DFT results

InGaAl₂N₄ [I-4], +3% biaxial strain in the (001) plane / PBEsol on HSE06 bands + SOC / directionally averaged electron mobility at 300 K: 817.5 cm² V⁻¹ s⁻¹ / average electron mobility μe parallel to the strain plane at 300 K: 856.6 cm² V⁻¹ s⁻¹ / μn (300 K, normal to strain plane): 739.2 cm² V⁻¹ s⁻¹ / directionally averaged hole mobility at 300 K: 38.75 cm² V⁻¹ s⁻¹ / mean in-plane hole mobility at 300 K (plane of strain): 30.16 cm² V⁻¹ s⁻¹ / hole mobility μ⊥ at 300 K (perpendicular to the strain plane): 55.93 cm² V⁻¹ s⁻¹
RuCu₂Ti [F-43m] / HSEsol / lowest optical-branch frequency at the BZ center (negative for an imaginary mode): 170.0 cm⁻¹
TlIn₂H₃F₆ [C2/m] / r2SCAN / CBM effective mass: 0.57 m_0
wurtzite ZnS [P63mc], +2.25% uniaxial strain along [1-100] / PET-OMat-S (machine-learned potential) / average volume per atom: 20 Å³/atom [experiment: unstrained ZnS (P63mc): volume 19.81 Å³/atom (diffraction)]
zincblende SiGe, +1% biaxial strain in the (111) plane / HSE06 / computed band gap: 1.1 eV [experiment: Si0.5Ge0.5 (alloy, amorphous): optical gap 1.43 eV (film, hydrogenated a-Si,Ge:H, about 50 at.% Ge, magnetron sputtered, Tauc plot)]
Ga3Al3P2Sb4 [P3m1] / PBEsol / average volume per atom: 26 Å³/atom
HfSeH₂ [R3m] / vdW-DF3-opt1 / CBM effective mass: 0.31 m_0
TiZrSi₂ [C2/m] / PBEsol / bulk modulus K: 130 GPa